Relaxed structures from a DFT study of Be on Li's site in LiTaO3 (R3c)

They can include metastable forms and reference structures, such as a clean host or a free molecule. Learned potentials proposed many of the starting structures, and made any amorphous part.

A periodic cell (BeLi15O48Ta16, charge +1), relaxed in r2SCAN with forces of up to 0.19 eV/Å left:
80
Lattice="5.1374 -8.8982 0 -5.1374 -8.8982 0 -5.1374 -2.9661 -9.201" pbc="T T T"
Li -5.136 -11.849 -9.179
Li -7.688 -7.414 -9.176
Li -2.576 -7.423 -9.178
Ta -5.135 -14.83 -8.479
Ta -7.739 -10.381 -8.465
Ta -2.551 -10.414 -8.466
Ta -5.116 -5.903 -8.465
O -1.902 -8.851 -7.551
O -4.133 -16.144 -7.52
O -6.775 -15.037 -7.522
O -1.648 -15.023 -7.546
O -4.493 -13.302 -7.525
O -6.713 -11.717 -7.545
O -4.189 -10.602 -7.525
O -7.084 -8.865 -7.522
O -4.129 -7.229 -7.525
O -4.197 -19.463 -7.431
O -1.592 -11.703 -7.434
O -4.477 -4.424 -7.438
Li -2.574 -13.349 -6.856
Li -5.135 -8.897 -6.873
Li 0.005 -8.886 -6.852
Li -2.555 -4.453 -6.853
Ta -2.572 -16.306 -6.19
Ta -5.139 -11.874 -6.192
Ta 0.001 -11.866 -6.167
Ta -2.556 -7.418 -6.191
O -5.79 -10.327 -5.259
O -3.568 -8.751 -5.259
O -6.048 -7.611 -5.254
O -3.574 -17.605 -5.199
O -3.207 -14.781 -5.213
O -6.144 -13.183 -5.215
O -0.993 -13.185 -5.162
O -3.516 -12.088 -5.195
O -0.644 -10.34 -5.163
O -0.924 -7.627 -5.206
O -3.18 -5.896 -5.203
O -3.5 -3.166 -5.154
Li -2.57 -19.251 -4.589
Li -2.588 -10.396 -4.589
Li -5.107 -5.94 -4.59
Li 0.004 -5.93 -4.532
Ta -2.567 -13.368 -3.877
Ta -5.137 -8.898 -3.925
Ta -0.015 -8.889 -3.874
Ta -2.551 -4.442 -3.877
O -1.638 -18.003 -2.949
O -1.587 -14.691 -2.866
O -4.208 -13.575 -2.9
O 0.937 -13.59 -2.887
O -1.958 -11.811 -2.887
O -4.132 -10.212 -2.947
O 1.029 -10.193 -2.885
O -1.649 -9.072 -2.861
O -4.495 -7.37 -2.948
O 0.627 -7.358 -2.903
O -1.549 -5.755 -2.898
O -1.892 -2.925 -2.872
Li -5.085 -11.89 -2.324
Li 0.001 -11.865 -2.297
Li -2.566 -7.353 -2.324
Li 2.522 -7.441 -2.322
Ta 0.01 -14.837 -1.594
Ta -2.574 -10.386 -1.596
Ta 2.57 -10.373 -1.596
Ta 0.002 -5.932 -1.554
O -0.819 -16.397 -0.604
O -0.64 -13.329 -0.612
O -3.577 -11.695 -0.617
O 1.599 -11.685 -0.607
O -0.951 -10.57 -0.605
O -3.519 -8.889 -0.6
O 1.941 -8.845 -0.622
O -1.047 -7.269 -0.624
O 1.678 -6.167 -0.618
O -3.496 -6.15 -0.612
O -0.632 -4.356 -0.625
O -0.803 -1.413 -0.601
Be -5.138 -8.895 -0.487

A periodic cell (BeLi37O114Ta38, charge +1), relaxed in r2SCAN:
190
Lattice="7.706 10.3812 4.6005 12.8434 -1.483 -4.6005 -5.1374 11.8642 -4.6005" pbc="T T T"
O 8.371 8.926 -7.466
O 6.111 10.535 -7.465
O 8.634 11.689 -7.466
Li 5.13 8.897 -6.852
Li 10.281 8.895 -6.852
Li 7.706 13.356 -6.851
Ta 10.279 5.925 -6.168
Ta 2.56 10.381 -6.168
Ta 7.706 10.382 -6.182
Ta 10.278 14.839 -6.168
O 12.197 2.956 -5.204
O 9.267 4.606 -5.224
O 6.785 5.722 -5.226
O 11.925 5.706 -5.223
O 4.495 7.468 -5.231
O 9.642 7.454 -5.213
O 1.547 9.068 -5.221
O 6.701 9.063 -5.203
O 11.838 9.059 -5.23
O -0.972 10.208 -5.204
O 4.201 10.172 -5.212
O 9.352 10.173 -5.204
O 1.924 11.921 -5.226
O 7.065 11.914 -5.204
O 12.204 11.916 -5.226
O 4.131 13.512 -5.225
O 9.276 13.524 -5.211
O 6.787 14.623 -5.231
O 11.929 14.623 -5.225
O 9.647 16.376 -5.223
O 11.893 17.986 -5.203
Li 10.267 2.956 -4.57
Li 2.567 7.424 -4.567
Li 7.709 7.415 -4.57
Li 12.837 7.41 -4.567
Li -0.005 11.877 -4.57
Li 5.135 11.863 -4.57
Li 10.274 11.868 -4.571
Li 7.714 16.311 -4.567
Li 12.857 16.317 -4.567
Ta 10.279 -0.033 -3.865
Ta 7.697 4.442 -3.876
Ta 12.851 4.445 -3.872
Ta -0.01 8.894 -3.872
Ta 5.14 8.895 -3.878
Ta 10.275 8.905 -3.878
Ta 7.699 13.347 -3.878
Ta 12.853 13.347 -3.876
Ta -2.602 13.361 -3.865
Ta 2.564 13.358 -3.876
Ta 10.273 17.808 -3.872
Ta 15.438 17.818 -3.865
O 8.644 -0.206 -2.926
O 5.776 1.528 -2.912
O 10.933 1.519 -2.948
O 3.576 3.135 -2.931
O 8.712 3.12 -2.927
O 13.856 3.124 -2.919
O 6.055 4.229 -2.913
O 11.198 4.237 -2.928
O 3.207 5.979 -2.919
O 8.349 5.974 -2.923
O 13.487 5.972 -2.918
O 0.993 7.581 -2.916
O 6.135 7.565 -2.921
O 11.288 7.578 -2.919
O -1.657 8.686 -2.921
O 3.484 8.683 -2.92
O 8.63 8.685 -2.923
O 13.769 8.691 -2.918
O 0.635 10.432 -2.929
O 5.771 10.432 -2.924
O 10.931 10.433 -2.923
O 16.046 10.433 -2.933
O -1.586 12.02 -2.946
O 3.564 12.031 -2.921
O 8.714 12.034 -2.922
O 13.86 12.031 -2.912
O 0.911 13.143 -2.929
O 11.202 13.146 -2.923
O 16.338 13.14 -2.911
O 6.049 13.152 -2.923
O -1.934 14.865 -2.927
O 3.2 14.89 -2.914
O 8.343 14.889 -2.92
O 13.492 14.887 -2.928
O 1.001 16.482 -2.91
O 6.139 16.481 -2.916
O 11.282 16.482 -2.927
O 16.406 16.49 -2.925
O 3.493 17.583 -2.932
O 8.634 17.596 -2.917
O 13.768 17.609 -2.949
O 10.916 19.34 -2.921
Li 7.704 1.484 -2.263
Li 0.001 5.924 -2.265
Li 5.135 5.923 -2.261
Li 10.279 5.931 -2.276
Li 15.418 5.939 -2.265
Li 2.563 10.378 -2.276
Li 7.705 10.381 -2.301
Li 12.851 10.386 -2.261
Li 0 14.831 -2.263
Li 5.127 14.836 -2.261
Li 10.272 14.836 -2.276
Li 15.411 14.83 -2.263
Li 7.696 19.282 -2.266
Ta 0.015 2.962 -1.603
Ta 5.119 2.952 -1.571
Ta 10.279 2.956 -1.591
Ta 2.571 7.412 -1.579
Ta 7.705 7.405 -1.591
Ta 12.844 7.42 -1.578
Ta 17.978 7.431 -1.603
Ta -0.011 11.866 -1.591
Ta 5.128 11.87 -1.591
Ta 10.284 11.87 -1.591
Ta 15.433 11.856 -1.57
Ta 2.565 16.337 -1.571
Ta 7.7 16.312 -1.578
Ta 12.849 16.323 -1.59
Ta 5.125 20.753 -1.603
O 4.077 1.609 -0.652
O 17.119 11.627 -0.653
O 1.923 17.915 -0.655
O 1.623 0.006 -0.62
O 1.654 2.752 -0.635
O 6.766 2.757 -0.614
O 4.493 4.489 -0.607
O 9.639 4.492 -0.627
O 1.556 6.083 -0.63
O 6.701 6.094 -0.615
O 11.848 6.097 -0.612
O 4.213 7.211 -0.609
O 9.353 7.202 -0.625
O 14.505 7.208 -0.63
O 1.925 8.941 -0.614
O 7.055 8.947 -0.65
O 12.199 8.945 -0.608
O 17.341 8.958 -0.635
O 19.735 10.303 -0.62
O 4.129 10.547 -0.623
O 9.278 10.537 -0.648
O 14.417 10.548 -0.605
O 1.638 11.656 -0.626
O 6.788 11.667 -0.649
O 11.924 11.657 -0.616
O 4.495 13.4 -0.616
O 9.637 13.401 -0.626
O 14.781 13.383 -0.614
O 1.571 15.011 -0.613
O 6.706 14.993 -0.605
O 11.843 15.002 -0.625
O 4.207 16.112 -0.606
O 9.347 16.112 -0.613
O 7.057 17.86 -0.632
O 4.123 19.439 -0.634
O 1.76 20.838 -0.621
Li 2.567 4.449 0.035
Li 7.704 4.446 0.033
Li 5.14 8.905 0.02
Li 10.266 8.895 0.018
Li 15.413 8.898 0.036
Li 7.713 13.342 0.018
Li 12.848 13.348 0.033
Li 2.566 13.352 0.033
Li 5.137 17.797 0.035
Ta 5.14 5.935 0.726
Ta 10.272 5.921 0.704
Ta 2.558 10.389 0.704
Ta 7.705 10.382 0.665
Ta 12.838 10.385 0.727
Ta 5.136 14.826 0.727
Ta 10.284 14.836 0.704
O 8.7 9.06 1.645
O 6.063 10.184 1.645
O 8.355 11.907 1.643
O 3.494 5.73 1.683
O 5.801 7.47 1.701
O 10.889 7.475 1.692
O 3.594 9.081 1.695
O 13.84 9.064 1.685
O 11.181 10.195 1.707
O 6.13 13.488 1.708
O 8.632 14.595 1.693
O 5.781 16.357 1.682
Li 7.741 7.397 2.276
Li 5.104 11.845 2.272
Li 10.274 11.905 2.27
Be 7.707 10.384 4.073

A periodic cell (BeLi15O48Ta16, charge +1), relaxed in r2SCAN with forces of up to 0.23 eV/Å left:
80
Lattice="5.1374 -8.8982 0 -5.1374 -8.8982 0 -5.1374 -2.9661 -9.201" pbc="T T T"
Li -7.647 -16.293 -9.171
Li -2.619 -16.303 -9.18
Li -5.124 -11.816 -9.146
Be -4.77 -3.509 -9.1
Ta -5.122 -14.792 -8.465
Ta -7.716 -10.333 -8.461
Ta -2.548 -10.34 -8.454
Ta -5.162 -6.045 -8.494
O -4.526 -4.282 -7.694
O -4.217 -19.433 -7.479
O -4.114 -16.116 -7.51
O -6.767 -15.005 -7.506
O -1.635 -14.998 -7.495
O -4.478 -13.256 -7.513
O -6.704 -11.669 -7.526
O -1.586 -11.651 -7.455
O -4.215 -10.546 -7.516
O -7.065 -8.824 -7.507
O -1.91 -8.797 -7.506
O -4.134 -7.221 -7.48
Li -5.117 -17.747 -6.875
Li -7.701 -13.307 -6.866
Li -2.559 -13.305 -6.884
Li -5.125 -8.895 -6.802
Ta -5.129 -11.828 -6.183
Ta -0.015 -11.808 -6.157
Ta -2.572 -16.292 -6.149
Ta -2.524 -7.378 -6.141
O -3.572 -17.608 -5.19
O -3.221 -14.757 -5.199
O -0.987 -13.17 -5.225
O -6.136 -13.137 -5.213
O -3.488 -12.041 -5.2
O -5.763 -10.285 -5.222
O -0.644 -10.307 -5.161
O -3.553 -8.694 -5.209
O -6.052 -7.589 -5.214
O -0.9 -7.585 -5.172
O -3.197 -5.833 -5.226
O -3.491 -3.144 -5.223
Li -2.539 -19.237 -4.564
Li -5.146 -14.767 -4.568
Li 0.022 -14.795 -4.551
Li -2.595 -10.35 -4.584
Ta -2.57 -13.337 -3.893
Ta -5.121 -8.86 -3.869
Ta -2.562 -4.393 -3.871
Ta 0.013 -8.873 -3.838
O -1.626 -17.96 -2.91
O -1.549 -14.626 -2.917
O -4.201 -13.536 -2.899
O 0.943 -13.512 -2.907
O -1.916 -11.793 -2.901
O -4.104 -10.191 -2.935
O 1.038 -10.17 -2.865
O -1.632 -9.053 -2.853
O -4.477 -7.32 -2.923
O 0.66 -7.338 -2.876
O -1.55 -5.723 -2.925
O -1.898 -2.869 -2.89
Li -5.098 -11.838 -2.351
Li 0.036 -11.854 -2.251
Li -2.564 -7.33 -2.285
Li 2.604 -7.367 -2.189
Ta 0.001 -14.814 -1.577
Ta -2.535 -10.408 -1.605
Ta 2.611 -10.315 -1.558
Ta -0.002 -5.937 -1.591
O -1.042 -16.082 -0.622
O -0.591 -13.239 -0.627
O -3.566 -11.695 -0.616
O 1.636 -11.634 -0.574
O -0.921 -10.541 -0.597
O 1.942 -8.801 -0.606
O -1.057 -7.242 -0.643
O -3.489 -6.135 -0.613
O 1.609 -6.088 -0.58
O -0.681 -4.348 -0.627
O -0.792 -1.478 -0.576
O -3.41 -8.926 -0.539

A periodic cell (BeLi15O48Ta16, charge +1), relaxed in HSE06:
80
Lattice="5.1374 -8.8982 0 -5.1374 -8.8982 0 -5.1374 -2.9661 -9.201" pbc="T T T"
Li -5.143 -11.851 -9.188
Li -7.683 -7.409 -9.186
Li -2.571 -7.43 -9.187
Ta -5.137 -14.831 -8.478
Ta -7.741 -10.375 -8.457
Ta -2.557 -10.417 -8.457
Ta -5.113 -5.905 -8.458
O -4.129 -16.127 -7.514
O -6.763 -15.051 -7.518
O -1.636 -15.031 -7.544
O -4.512 -13.304 -7.522
O -6.713 -11.698 -7.54
O -4.186 -10.611 -7.521
O -7.095 -8.861 -7.521
O -1.92 -8.859 -7.548
O -4.125 -7.216 -7.518
O -4.188 -19.471 -7.429
O -1.591 -11.688 -7.427
O -4.491 -4.427 -7.433
Li -2.576 -13.351 -6.867
Li -5.136 -8.898 -6.882
Li 0.004 -8.889 -6.864
Li -2.556 -4.456 -6.865
Ta -2.573 -16.305 -6.184
Ta -5.14 -11.879 -6.185
Ta 0.002 -11.867 -6.163
Ta -2.555 -7.417 -6.185
O -5.772 -10.331 -5.256
O -3.57 -8.734 -5.251
O -3.577 -17.59 -5.195
O -3.188 -14.779 -5.21
O -6.151 -13.169 -5.208
O -0.997 -13.17 -5.155
O -3.525 -12.099 -5.194
O -0.627 -10.341 -5.159
O -6.06 -7.622 -5.249
O -0.931 -7.64 -5.205
O -3.165 -5.896 -5.201
O -3.507 -3.176 -5.152
Li -2.569 -19.252 -4.604
Li -2.587 -10.399 -4.605
Li -5.106 -5.94 -4.604
Li 0.005 -5.933 -4.543
Ta -2.567 -13.372 -3.871
Ta -5.138 -8.899 -3.926
Ta -0.021 -8.89 -3.87
Ta -2.551 -4.438 -3.871
O -1.631 -18.008 -2.951
O -4.503 -7.374 -2.952
O -1.579 -14.675 -2.86
O -4.197 -13.585 -2.899
O 0.945 -13.597 -2.885
O -1.972 -11.812 -2.885
O -4.133 -10.203 -2.948
O 1.03 -10.179 -2.88
O -1.643 -9.089 -2.861
O 0.61 -7.363 -2.902
O -1.546 -5.738 -2.895
O -1.911 -2.923 -2.868
Li -5.093 -11.896 -2.332
Li -0.001 -11.866 -2.306
Li -2.56 -7.36 -2.332
Li 2.521 -7.438 -2.331
Ta 0.024 -14.84 -1.598
Ta -2.583 -10.398 -1.598
Ta 2.567 -10.363 -1.598
Ta 0.002 -5.935 -1.549
O -0.813 -16.385 -0.602
O -0.615 -13.34 -0.61
O -3.582 -11.689 -0.616
O 1.598 -11.66 -0.603
O -0.972 -10.584 -0.603
O -3.504 -8.895 -0.604
O 1.952 -8.84 -0.622
O -1.047 -7.248 -0.617
O -3.496 -6.157 -0.613
O 1.665 -6.179 -0.614
O -0.611 -4.361 -0.622
O -0.813 -1.414 -0.602
Be -5.133 -8.897 -0.515

A periodic cell (BeLi15O48Ta16, net moment 1 μB), relaxed in HSE06:
80
Lattice="5.1374 -8.8982 0 -5.1374 -8.8982 0 -5.1374 -2.9661 -9.201" pbc="T T T"
Li -7.681 -16.331 -9.192
Li -5.131 -11.844 -9.153
Ta -5.148 -14.87 -8.52
Ta -7.752 -10.362 -8.458
Ta -2.523 -10.406 -8.486
Ta -5.114 -5.909 -8.462
O -1.912 -8.85 -7.56
O -4.12 -16.131 -7.512
O -6.78 -15.033 -7.492
O -1.63 -15.025 -7.537
O -4.531 -13.302 -7.505
O -6.715 -11.687 -7.549
O -4.168 -10.613 -7.533
O -7.085 -8.863 -7.514
O -4.136 -7.221 -7.52
O -4.189 -19.463 -7.421
O -1.6 -11.69 -7.407
O -4.489 -4.427 -7.435
Li -2.604 -13.346 -6.873
Li -5.121 -8.923 -6.89
Li 0.002 -8.881 -6.865
Li -2.539 -4.44 -6.851
Ta -2.574 -16.305 -6.184
Ta -5.121 -11.892 -6.217
Ta -0.008 -11.872 -6.171
Ta -2.547 -7.392 -6.2
O -5.778 -10.338 -5.266
O -3.566 -8.728 -5.255
O -3.575 -17.591 -5.194
O -3.191 -14.78 -5.208
O -6.152 -13.158 -5.211
O -0.99 -13.175 -5.151
O -3.511 -12.098 -5.196
O -0.629 -10.342 -5.16
O -6.063 -7.617 -5.244
O -0.931 -7.642 -5.206
O -3.177 -5.902 -5.193
O -3.506 -3.169 -5.165
Li -7.691 -10.357 -4.611
Li -2.59 -10.4 -4.626
Li -5.106 -5.947 -4.567
Li -0.014 -5.916 -4.556
Ta -5.125 -8.922 -3.952
Ta -2.568 -13.364 -3.873
Ta -0.022 -8.897 -3.871
Ta -2.56 -4.426 -3.881
O -1.639 -18.018 -2.961
O -4.128 -10.223 -2.954
O -1.586 -14.675 -2.868
O -4.196 -13.578 -2.9
O 0.948 -13.584 -2.907
O -1.959 -11.816 -2.881
O 1.013 -10.186 -2.879
O -1.648 -9.082 -2.865
O -4.531 -7.425 -2.925
O 0.611 -7.365 -2.903
O -1.543 -5.737 -2.897
O -1.916 -2.923 -2.85
Li -5.106 -11.892 -2.333
Li 0.004 -11.902 -2.286
Li -2.583 -7.35 -2.329
Li 2.531 -7.441 -2.331
Ta 0.028 -14.846 -1.622
Ta -2.579 -10.394 -1.595
Ta 2.574 -10.353 -1.609
Ta -0.005 -5.937 -1.559
O -0.83 -16.438 -0.567
O -0.618 -13.275 -0.591
O -3.576 -11.69 -0.613
O 1.618 -11.638 -0.579
O -0.977 -10.554 -0.596
O -3.505 -8.896 -0.607
O 1.941 -8.835 -0.629
O -1.048 -7.246 -0.619
O -3.493 -6.15 -0.594
O 1.663 -6.173 -0.623
O -0.615 -4.361 -0.622
O -0.804 -1.429 -0.607
Be -5.136 -8.904 -0.539
Li -2.563 -4.447 -0.002

A periodic cell (BeLi15O48Ta16, charge +1), relaxed in DD-RSH-CAM with forces of up to 0.12 eV/Å left:
80
Lattice="5.1374 -8.8982 0 -5.1374 -8.8982 0 -5.1374 -2.9661 -9.201" pbc="T T T"
Li -5.147 -11.851 -9.194
Li -7.682 -7.405 -9.192
Li -2.569 -7.434 -9.192
Ta -5.137 -14.831 -8.482
Ta -7.744 -10.373 -8.458
Ta -2.557 -10.421 -8.458
Ta -5.11 -5.903 -8.458
O -4.123 -16.109 -7.511
O -6.75 -15.066 -7.514
O -1.623 -15.043 -7.542
O -4.531 -13.308 -7.518
O -6.708 -11.68 -7.538
O -4.175 -10.626 -7.517
O -7.114 -8.864 -7.517
O -1.937 -8.864 -7.545
O -4.118 -7.199 -7.515
O -4.177 -19.483 -7.423
O -1.586 -11.673 -7.421
O -4.506 -4.431 -7.426
Li -2.576 -13.351 -6.874
Li -5.136 -8.898 -6.888
Li 0.004 -8.889 -6.871
Li -2.556 -4.456 -6.873
Ta -2.574 -16.304 -6.186
Ta -5.14 -11.879 -6.187
Ta 0.002 -11.867 -6.163
Ta -2.554 -7.416 -6.186
O -5.755 -10.334 -5.253
O -3.583 -17.574 -5.193
O -3.169 -14.782 -5.206
O -6.158 -13.152 -5.205
O -1.004 -13.153 -5.15
O -3.536 -12.112 -5.191
O -0.609 -10.344 -5.154
O -3.577 -8.717 -5.249
O -0.942 -7.655 -5.202
O -6.071 -7.636 -5.247
O -3.148 -5.899 -5.198
O -3.518 -3.19 -5.147
Li -2.57 -19.252 -4.613
Li -2.588 -10.4 -4.614
Li -5.106 -5.941 -4.613
Li 0.005 -5.933 -4.548
Ta -2.567 -13.372 -3.872
Ta -5.137 -8.899 -3.928
Ta -0.021 -8.89 -3.87
Ta -2.55 -4.438 -3.872
O -1.62 -18.018 -2.95
O -4.516 -7.378 -2.951
O -1.571 -14.657 -2.856
O -4.188 -13.598 -2.896
O 0.956 -13.612 -2.882
O -1.99 -11.815 -2.882
O -4.13 -10.19 -2.948
O 1.038 -10.162 -2.877
O -1.631 -9.105 -2.858
O 0.594 -7.365 -2.899
O -1.54 -5.724 -2.893
O -1.931 -2.925 -2.863
Li -5.095 -11.899 -2.34
Li -0.001 -11.866 -2.313
Li -2.556 -7.361 -2.341
Li 2.52 -7.435 -2.34
Ta 0.028 -14.844 -1.601
Ta -2.589 -10.399 -1.601
Ta 2.568 -10.355 -1.6
Ta 0.002 -5.935 -1.55
O -0.811 -16.383 -0.604
O -0.596 -13.348 -0.607
O -3.588 -11.677 -0.614
O 1.595 -11.639 -0.6
O -0.988 -10.597 -0.6
O -3.504 -8.898 -0.606
O 1.964 -8.842 -0.62
O -1.053 -7.23 -0.612
O -3.503 -6.168 -0.611
O 1.653 -6.193 -0.61
O -0.594 -4.365 -0.617
O -0.815 -1.412 -0.604
Be -5.133 -8.897 -0.521

A periodic cell (BeLi15O48Ta16, net moment 1 μB), relaxed in DD-RSH-CAM with forces of up to 0.15 eV/Å left:
80
Lattice="5.1374 -8.8982 0 -5.1374 -8.8982 0 -5.1374 -2.9661 -9.201" pbc="T T T"
Li -5.136 -11.842 -9.163
Ta -5.155 -14.868 -8.519
Ta -7.755 -10.361 -8.453
Ta -2.516 -10.413 -8.482
Ta -5.112 -5.908 -8.457
O -1.926 -8.848 -7.558
O -4.114 -16.107 -7.504
O -6.769 -15.049 -7.485
O -1.622 -15.041 -7.54
O -4.539 -13.294 -7.517
O -6.708 -11.675 -7.549
O -4.158 -10.632 -7.532
O -7.108 -8.862 -7.508
O -4.124 -7.205 -7.517
O -4.183 -19.476 -7.411
O -1.593 -11.679 -7.392
O -4.505 -4.43 -7.428
Li -7.677 -13.34 -6.864
Li -2.603 -13.347 -6.884
Li -5.121 -8.927 -6.903
Li 0.003 -8.88 -6.874
Ta -2.573 -16.302 -6.182
Ta -5.121 -11.9 -6.221
Ta -0.005 -11.874 -6.162
Ta -2.55 -7.396 -6.193
O -5.759 -10.341 -5.274
O -3.577 -8.721 -5.259
O -3.585 -17.572 -5.191
O -3.17 -14.777 -5.206
O -6.159 -13.148 -5.215
O -3.523 -12.113 -5.195
O -0.61 -10.342 -5.152
O -0.94 -7.659 -5.202
O -6.071 -7.633 -5.245
O -3.156 -5.903 -5.192
O -3.507 -3.181 -5.166
O -0.997 -13.155 -5.144
Li -7.688 -10.352 -4.63
Li -2.59 -10.404 -4.639
Li -5.103 -5.945 -4.585
Li -0.013 -5.918 -4.561
Ta -2.565 -13.365 -3.868
Ta -5.128 -8.921 -3.95
Ta -0.024 -8.896 -3.865
Ta -2.565 -4.421 -3.87
O -1.634 -18.034 -2.962
O -4.123 -10.212 -2.954
O -1.573 -14.663 -2.871
O -4.188 -13.593 -2.896
O 0.955 -13.581 -2.915
O -1.982 -11.811 -2.875
O 1.026 -10.17 -2.877
O -1.642 -9.095 -2.862
O -4.535 -7.43 -2.934
O 0.595 -7.365 -2.901
O -1.534 -5.719 -2.893
O -1.922 -2.917 -2.854
Li -5.103 -11.897 -2.344
Li -0.002 -11.899 -2.297
Li 2.531 -7.44 -2.342
Li -2.578 -7.346 -2.337
Ta 0.023 -14.862 -1.616
Ta -2.586 -10.393 -1.594
Ta 2.571 -10.349 -1.604
Ta -0.003 -5.939 -1.553
O -0.84 -16.462 -0.555
O -0.598 -13.244 -0.582
O -3.583 -11.677 -0.608
O 1.612 -11.625 -0.582
O -0.996 -10.558 -0.59
O -3.515 -8.899 -0.609
O 1.953 -8.839 -0.627
O -1.056 -7.229 -0.614
O -3.503 -6.163 -0.579
O 1.657 -6.189 -0.62
O -0.596 -4.361 -0.619
O -0.807 -1.432 -0.608
Be -5.142 -8.914 -0.546
Li -2.538 -13.37 -0.004
Li -2.56 -4.446 -0.008
